[GAM] CdHg3STe3 in Amm2, (001) biaxial strain, ε = +0.8%: lowest q = 0 optical phonon frequency ν_opt (minus sign if imaginary) = 17.89 1/cm
[PET-OMat-S (machine-learned potential)] Ca2GaSn in P4/mmm: lowest q = 0 optical phonon frequency ν_opt (minus sign if imaginary) = 19.66 1/cm
[DFT-HSE06] AlInZr6 in Pm-3: calculated energy band gap = 0.00 eV
[DFT-r2SCAN] Si7Sn in R3m, (0001) biaxial strain, ε = -3%: E_strained − E_unstrained = 24.00 meV atom⁻¹, half-trace of the in-plane stress tensor (compression negative) = -6.030 GPa
[SevenNet-l3i5 (machine-learned potential)] orthorhombic lanthanum gallate: volume per atom = 12.2 Å³/atom; vs expt.: volume = 11.78 Å³/atom (diffraction)
[DFT-PBEsol] Pb3HgSTe3 in R3m: volume per atom = 29.7 Å³/atom
[DFT-r2SCAN] CuNiO2 in C2/m, (001) biaxial strain, ε = -0.5% (remark: doubtful): maximum local spin moment = 1.552 Bohr magnetons, E_strained − E_unstrained = 0.445 meV atom⁻¹, half-trace of the in-plane stress tensor (compression negative) = -1.511 GPa
[DFT-PBEsol] AgAlCd2Te4 in I-42m: ΔH_f = -0.34 eV per atom